Simulation summary

We ran MACE-MPA-0 (machine-learned potential) on GeSi3O8 in #143 and found that its volume is 16.8 Å3/atom.
We ran PET-OMAD-S (machine-learned potential) on BST 50/50 in #123 (-1.5% [001] uniaxial strain) and found that its volume is 12.1 Å3/atom.
We ran r2SCAN on InSn in #67 (at 1 gigapascals) and found that its volume is 26.4 Å3/atom.
We ran r2SCAN+rVV10 on β-H2NiO2 ((0001) biaxial strain, ε = +1.5%) and found that its volume is 7.6 Å3/atom. Experimentally, unstrained H2NiO2 (P-3m1) has a volume of 7.80 Å³/atom (293 K, diffraction).
When ZrTaSiGe in #47 (at 12 gigapascals) is calculated with PET-MAD-S 1.6 (machine-learned potential), the volume is 16.1 Å3/atom.
We ran WC on SnGe in Pmna and found that its volume is 29.1 Å3/atom.
When SiO2 in P6422 (+0.8% biaxial strain in the (0001) plane) is calculated with PBEsol, the volume is 13.9 Å3/atom. Experimentally, unstrained SiO2 (P6222) has a volume of 13.23 Å³/atom (diffraction).
When YSc3AlN5 in #160 is calculated with PBE, the volume is 11.5 Å3/atom.
We ran PBEsol on In2AlSb2As in #156 and found that its volume is 30.6 Å3/atom.
When YScTa2O8 in #3 is calculated with LDA, the volume is 11.6 Å3/atom.
We ran r2SCAN+rVV10 on Al2AsSb in #160 ((11-20) biaxial strain, ε = +2%) and found that its volume is 26.7 Å3/atom.
We ran PBE on AuBiSe2 in #156 and found that its volume is 31.7 Å3/atom.